Simulation summary

ε-FeSi (space group P213), +3% uniaxial strain along [110] | M06-SX | calculated band gap: 2.0 eV [experiment: unstrained FeSi (cubic B20, P213): band gap = 0.07 eV (single crystal, infrared reflectivity)]
ordered BeSiP1.5As0.5 (space group P1, No. 1), P1 order with 58% unlike pairs | MN15 | calculated band gap: 2.6 eV
C7H6N4Te (space group P-1, No. 2) | DD-RSH-CAM | calculated band gap: 3.8 eV
TaZrN2 (space group Pmma, No. 51), on the lattice of TaNbN2 | HSE06 | calculated band gap: 0.0 eV
Cu2Nb (space group I4/mmm, No. 139) | MS2 | mean atomic volume: 14 Å³ per atom
Nb2O5 (space group P-1, No. 2), at 8 GPa | HSE06+D3 | calculated band gap: 3.7 eV [experiment: Nb2O5 (phase not stated): band gap = 3.4 eV (n-type)]
RuVLiSi (space group F-43m, No. 216) | r2SCAN | compression modulus: 190 GPa
SnAgNi2 (space group Ama2, No. 40), at 4 GPa | r2SCAN | mean atomic volume: 14 Å³ per atom